DFT results

r2SCAN gives HfW2O6 (No. 62) a B_0 of 201 GPa.

r2SCAN predicts that Yb3Al2Si3O12 (No. 230) has a B_0 of 172 GPa.

r2SCAN gives LiTa2N3 (Pnma) a B_0 of 237 GPa.

r²SCAN+U gives hexagonal cerium phosphate a B_0 of 101 GPa. As measured, CePO4 (P21/c) has a bulk modulus of 121 GPa (polycrystal).